Computed values

Q: What does BLYP give for Sr_La in rhombohedral LaGaO3 [R-3c] (1 in 8)?
A: The computed widest gap in the density of states around EF is 3.537 eV and the computed gap between the highest occupied and lowest unoccupied levels is 0.000 eV.
Experimentally, undoped LaGaO3 (Pnma) has a band gap of 4.4 eV.

Q: What does optPBE-vdW give for the (100) surface of Rb2MgCl2Br2 [I4/mmm] (12.5 Å film)?
A: The ionization energy is 5.9 eV.

Task: estimate the optB88-vdW result for HfZr2 [P6/mmm].
Answer: density of states within about 0.4 eV of the Fermi energy 0.917 states/eV per atom

Task: estimate the HISS result for the Pt2NiSi4(11-20) surface [R-3m] (7.5 Å film).
Answer: density of states within about 0.2 eV of the Fermi energy 0.290 states/eV per atom

Task: estimate the PBEsol result for N_S (4-fold site) in MgTa2S4 [Imm2] (1 in 20).
Answer: ΔE_sub 0.8 eV

Q: What does LDA give for Ga_Sn in SnSSe [P6_3mc] (1 in 8) (remark: doubtful: it includes the strain energy of another functional's geometry)?
A: The ΔE_sub is 0.6 eV.

Task: estimate the r²SCAN+SOC result for Hf5CuZn4 [P4/mmm].
Answer: density of states within about 0.2 eV of the Fermi energy 0.672 states/eV per atom

Q: What does HSE06 give for URe2 [P63/mmc] (remark: doubtful: it includes the strain energy of another functional's geometry)?
A: The ΔHf is 0.0 eV/atom.